Compound & Symmetry & Case & Theory & Remark & Highest optical phonon frequency at Γ [1/cm] & expt. \\
\hline
nickeline (nickel arsenide) & No. 194 & +2% biaxial strain in the (10-10) plane, other dimensions held & PET-OMat-S (machine-learned potential) & without LO-TO splitting & 236 & - \\
TiMoN & No. 156 & - & PBEsol & without LO-TO splitting & 600 & - \\
4H-germanium & No. 194 & +1.5% biaxial strain in the (10-10) plane & MACE-MPA-0 (machine-learned potential) & without LO-TO splitting & 267 & unstrained Ge (diamond, Fd-3m): highest zone-centre phonon = 300.7 cm⁻¹ (single crystal, 298 K, Raman scattering) \\
Ge$_{2}$HfSnO$_{6}$ & No. 83 & - & MACE-MPA-0 (machine-learned potential) & without LO-TO splitting & 699 & - \\
molybdenum ditelluride & - & free-standing 2D crystal & PET-MAD-S 1.6 (machine-learned potential) & without LO-TO splitting & 289 & - \\
rock-salt InSb & Fm-3m & +1.5% biaxial strain in the (001) plane & LDA & without LO-TO splitting & 122 & unstrained InSb (F-43m): highest zone-centre phonon = 184.8 cm⁻¹ \\
Mg2PI & R3m & - & PBE+D3(BJ) & without LO-TO splitting & 412 & - \\
WC-type niobium nitride & - & -1% biaxial strain in the (0001) plane & PET-MAD-S 1.6 (machine-learned potential) & without LO-TO splitting & 525 & - \\
ordered Si$_{0.125}$Ge$_{0.875}$ & No. 215 & -2% biaxial strain in the (110) plane & r2SCAN & without LO-TO splitting & 410 & - \\
bismuth chloride & - & free-standing 2D crystal & PET-OMat-S (machine-learned potential) & without LO-TO splitting & 242 & - \\
HfNb2O6 & C222 & - & MACE-MPA-0 (machine-learned potential) & without LO-TO splitting & 659 & - \\
ordered Mg$_{0.6}$Zn$_{0.4}$O & No. 166 & - & MACE-MPA-0 (machine-learned potential) & without LO-TO splitting & 565 & - \\
ordered Mg$_{0.5}$Zn$_{0.5}$Se & No. 156 & +0.5% uniaxial strain along [1-100] & PBE & without LO-TO splitting & 282 & - \\
ordered In$_{0.5}$Al$_{0.5}$P$_{0.5}$As$_{0.5}$ & No. 25 & - & PBEsol & without LO-TO splitting & 399 & - \\
GeSi$_{2}$C$_{3}$ & No. 186 & - & PBEsol & without LO-TO splitting & 916 & - \\
SiSn & Fmmm & -3.6% biaxial strain in the (010) plane, other dimensions held & PET-OMat-S (machine-learned potential) & without LO-TO splitting & 466 & - \\
CrZn$_{13}$ & No. 12 & - & SevenNet-l3i5 (machine-learned potential) & without LO-TO splitting & 267 & - \\
CdSnZn$_{2}$O$_{4}$ & No. 12 & - & SevenNet-l3i5 (machine-learned potential) & without LO-TO splitting & 444 & - \\
cubic boron arsenide & No. 216 & +3.38% shear strain between [001] and [110] & PET-OMat-S (machine-learned potential) & without LO-TO splitting & 699 & unstrained BAs (zinc blende, F-43m): highest zone-centre phonon = 698 cm⁻¹ (single crystal, 294 K, Raman spectroscopy) \\
tetragonal germanium dioxide & - & - & PET-OMat-S (machine-learned potential) & without LO-TO splitting & 782 & highest zone-centre phonon = 870 cm⁻¹ (rutile, B2g Raman) \\
InGaAlP3 & Cm & - & SevenNet-0 (machine-learned potential) & without LO-TO splitting & 386 & - \\
gallium telluride & - & free-standing 2D crystal & r2SCAN & without LO-TO splitting & 290 & - \\
HgTe & F-43m & - & PBE+D3 & without LO-TO splitting & 110 & HgTe (zinc blende, F-43m): highest zone-centre phonon = 116 cm⁻¹ (film, 1.5 K, resonant Raman scattering) \\
Sb$_{2}$Se$_{2}$Te & No. 166 & +2% biaxial strain in the (0001) plane & PBE+D3 & without LO-TO splitting & 182 & - \\